{"compound": "strontium indium oxide (Sr2In2O5)", "space_group": "#12", "method": "DFT-r2SCAN", "atomic volume [A^3/atom]": 14.8, "observed": "Sr2In2O5 (Ima2): volume = 15.46 Å³/atom (diffraction)"}
{"compound": "GeP3", "space_group": "R-3m", "method": "DFT-r2SCAN", "atomic volume [A^3/atom]": 18.2, "observed": "volume = 17.81 Å³/atom (diffraction)"}
{"compound": "CsVOF4", "space_group": "#62", "method": "DFT-r2SCAN", "atomic volume [A^3/atom]": 17.4, "observed": "volume = 17.43 Å³/atom (diffraction)"}
{"compound": "Cu2CdSnSe3S", "space_group": "Cm", "method": "DFT-r2SCAN", "atomic volume [A^3/atom]": 23.7}
{"compound": "LiMoS2", "space_group": "P-1", "method": "DFT-r2SCAN", "atomic volume [A^3/atom]": 15.4, "observed": "volume = 15.02 Å³/atom (diffraction)"}
{"compound": "pyrochlore Y2Hf2O7", "space_group": "Fd-3m", "method": "DFT-r2SCAN", "atomic volume [A^3/atom]": 13.0}
{"compound": "Cu2CdSnTe2Se2", "space_group": "Fmm2", "method": "r²SCAN+rVV10", "atomic volume [A^3/atom]": 26.9}
{"compound": "YOF", "space_group": "#61", "method": "DFT-r2SCAN", "atomic volume [A^3/atom]": 13.1, "observed": "YOF (R-3m): volume = 13.10 Å³/atom (diffraction)"}